{"formula": "tetragonal GaAl2As2Sb", "sg": "I-4m2, No. 119", "xc": "GGA-PBEsol", "conduction-band effective mass [m0]": 0.07}
{"formula": "fcc lanthanum", "sg": "Fm-3m, No. 225", "xc": "GGA-PBEsol", "lattice constant a [Å]": 5.129, "mass density [g/cm³]": 6.837, "average nearest-neighbour interatomic distance [Å]": 3.627, "measured": "a = 5.305 Å (cubic), density = 6.17 g/cm³ (β, 293 K)"}
{"formula": "MgCdSe2", "sg": "P3m1", "xc": "GGA-PBE", "volume [Å3/atom]": 28.4}
{"formula": "zinc-blende ZnO", "case": "uniaxial strain ∥ [001]: +1%", "xc": "GGA-PBEsol", "S-wave velocity of the polycrystalline material [km s⁻¹]": 2.607, "Debye temperature ΘD from the average sound velocity [K]": 384.9, "measured": "unstrained ZnO (P63mc): transverse speed of sound = 2.73 km/s (303 K), Debye temperature = 414 K (calorimetric, T→0 limit from published cryogenic heat capacities)"}
{"formula": "InP (indium(III) phosphide)", "xc": "PET-OMAD-S (machine-learned potential)", "volume [Å3/atom]": 25.4, "measured": "volume = 25.41 Å³/atom (diffraction)"}
{"formula": "tetragonal BaAgTeF", "sg": "P4/nmm, No. 129", "xc": "PET-OMAD-S (machine-learned potential)", "compression modulus [GPa]": 45}
{"formula": "cristobalite-type boron phosphate", "sg": "I-4, No. 82", "case": "+0.5% (001) biaxial strain", "xc": "GGA-PBEsol", "shear modulus (VRH average) [GPa]": 59.25, "E_Hill [GPa]": 131.2, "second-order elastic constant C11 [GPa]": 144.6, "second-order elastic constant C12 [GPa]": -38.98, "second-order elastic constant C13 [GPa]": 42.12}
{"formula": "fluorite-type cobalt disilicide", "case": "at 5 GPa", "xc": "GGA-PBEsol", "lowest zone-center optical phonon frequency (negative if imaginary) [cm⁻¹]": 356.9, "e-ph coupling constant": 0.362, "300 K electron mean free path [nm]": 11.56}
{"formula": "rock-salt scandium arsenide", "xc": "r²SCAN", "compression modulus [GPa]": 92}
{"formula": "CrB-type CaSi", "sg": "Cmcm", "case": "at 8 GPa", "xc": "WC", "electronic DOS in a window of about ±0.2 eV centered on the Fermi energy [states/eV per atom]": 0.452, "direction-averaged Drude plasma frequency [eV]": 3.169, "direction-averaged resistivity scaling figure of merit (ρ0λ) [10⁻¹⁶ Ω m²]": 21.82}
{"formula": "Heusler TiAu2In", "xc": "PET-OMAD-S (machine-learned potential)", "compression modulus [GPa]": 133}
{"formula": "zinc-blende aluminium phosphide", "sg": "F-43m, No. 216", "case": "at 4 GPa", "xc": "PET-MAD-S 1.6 (machine-learned potential)", "volume [Å3/atom]": 19.6}
{"formula": "tetragonal K2PdBr4 (potassium tetrabromopalladate)", "sg": "P4/mmm, No. 123", "case": "+3% strain along the [001] axis, no transverse cell relaxation", "xc": "r²SCAN", "conduction-band effective mass [m0]": 0.82}
{"formula": "rock-salt sodium hydride", "xc": "GGA-PBEsol", "directionally averaged hole effective mass (harmonic mean) [m0]": 1.409, "shear modulus (VRH average) [GPa]": 20.39, "E_Hill [GPa]": 47.69, "second-order elastic constant C11 [GPa]": 47.49, "second-order elastic constant C12 [GPa]": 12.35, "second-order elastic constant C44 [GPa]": 22.51}
{"formula": "tetragonal AlBN2", "sg": "P-4m2, No. 115", "case": "strained +1.5% in shear between [001] and [100]", "xc": "GGA-PBEsol", "longitudinal sound velocity vl (polycrystalline) [km s⁻¹]": 12.27, "S-wave velocity of the polycrystalline material [km s⁻¹]": 7.319, "Debye temperature ΘD from the average sound velocity [K]": 1205}
{"formula": "hexagonal MoGe", "sg": "P-6m2, No. 187", "xc": "DFT-LDA", "formation energy per atom [eV atom⁻¹]": -0.14}